DFT results

1. TaNb2 [P4/mmm]: BEEF-vdW cell volume per atom 18 A^3/atom
2. tetragonal BaLaS2F [P4/nmm, #129], -0.5% equibiaxial strain in (100): HSE06 cell volume per atom 26 A^3/atom
3. Cs2SnP2 [Ibam]: r2SCAN cell volume per atom 38 A^3/atom
4. KNa2Au3SbAs [R3m]: r2SCANh cell volume per atom 25 A^3/atom
5. CrNi2 [P63/mmc]: SevenNet-l3i5 (machine-learned potential) cell volume per atom 11 A^3/atom
6. tetragonal Mg2STe [I-42d, #122]: PBEsol cell volume per atom 27 A^3/atom
7. orthorhombic BiInO3 (bismuth indate) [Pna21, #33], +1% equibiaxial strain in (010): HSE06 cell volume per atom 14 A^3/atom; vs experimental value: unstrained BiInO3 (Pna21): volume = 13.99 Å³/atom (diffraction)
8. monoclinic Cs3RbAu2Sb2 [Pm, #6]: r2SCAN+SOC cell volume per atom 42 A^3/atom
9. orthorhombic V5Mo3 [Pmm2, #25]: PBEsol cell volume per atom 14 A^3/atom
10. tetragonal IrRhPt10 [I4/mmm, #139], external pressure of 1.5 GPa: r2SCAN+SOC cell volume per atom 15 A^3/atom
11. Al4SbAs3 [P21]: HISS cell volume per atom 22 A^3/atom
12. rhombohedral Ga4AlN4Sb [R3m, #160]: PBEsol cell volume per atom 14 A^3/atom
13. hexagonal CaScGa [P63/mmc, #194]: PBEsol cell volume per atom 23 A^3/atom
14. YbPdCu4 [F-43m]: HSE06 cell volume per atom 15 A^3/atom
15. GeSi5C6 [R3]: GFN1-xTB (tight binding) cell volume per atom 11 A^3/atom
16. rhombohedral CuGaC4P3N [R3m, #160]: PBEsol (remark: doubtful: it relaxed to a cell whose proportions differ from the given one's by over 8%) cell volume per atom 24 A^3/atom
17. monoclinic RbVOBr4 [C2, #5]: HSE06 cell volume per atom 33 A^3/atom
18. rhombohedral Sr2RuGa [R3m, #160]: SevenNet-l3i5 (machine-learned potential) cell volume per atom 34 A^3/atom
19. rhombohedral CaMgTe2 [R-3m, #166]: PET-OMAD-S (machine-learned potential) cell volume per atom 28 A^3/atom
20. hexagonal ScNi3B2 [P6/mmm, #191]: HISS cell volume per atom 10 A^3/atom
21. tetragonal Ag2Cu [I4/mmm, #139]: SevenNet-l3i5 (machine-learned potential) cell volume per atom 16 A^3/atom
22. tetragonal Hg2ZnSe2Te [I-4m2, #119]: r2SCAN+SOC cell volume per atom 29 A^3/atom
23. monoclinic NbV3O10 [Pm, #6]: rVV10 cell volume per atom 12 A^3/atom
24. tetragonal BaMgZnGa2 [I-4m2, #119], uniaxially strained by +1% along [110]: PBEsol cell volume per atom 23 A^3/atom